orthorhombic Cu2GeSe3 (space group #44) by r2SCAN -> V/N 21.6 A^3/atom; vs measured: Cu2GeSe3 (Cc): volume 21.48 Å³/atom (293 K, diffraction)
tetragonal O3PbTi (space group #99) by PBEsol (remark: doubtful: it relaxed to a cell whose proportions differ from the given one's by over 8%) -> V/N 12.6 A^3/atom; vs measured: volume 12.67 Å³/atom (158 K, diffraction)
AlAuZn (space group #129), 1 + 1 superlattice by r2SCAN -> V/N 18.1 A^3/atom
TiCoRhSi (space group Cmmm), 2 + 2 superlattice by PET-OMat-S (machine-learned potential) -> V/N 12.9 A^3/atom
P4Sc2Ti3Zr3 (space group #31), 2 + 2 superlattice by PET-OMAD-S (machine-learned potential) -> V/N 16.6 A^3/atom
AlCo2Mn (space group #225) by PET-OMat-S (machine-learned potential) -> V/N 11.5 A^3/atom
CrV5 (space group #65) by MACE-MPA-0 (machine-learned potential) -> V/N 12.9 A^3/atom
In2NbO8V (space group #12), 2 + 2 superlattice by PBEsol -> V/N 14.0 A^3/atom
HfTiGe4 (space group Amm2) by PET-MAD-S 1.6 (machine-learned potential) -> V/N 16.9 A^3/atom
Mo3Se4Te4W (space group #6) by rev-vdW-DF2 -> V/N 23.2 A^3/atom
HfNb2 (space group #63) by PET-OMat-S (machine-learned potential) -> V/N 19.6 A^3/atom
AsBGeSi (space group #24), 1 + 1 superlattice by PET-MAD-S 1.6 (machine-learned potential) -> V/N 17.0 A^3/atom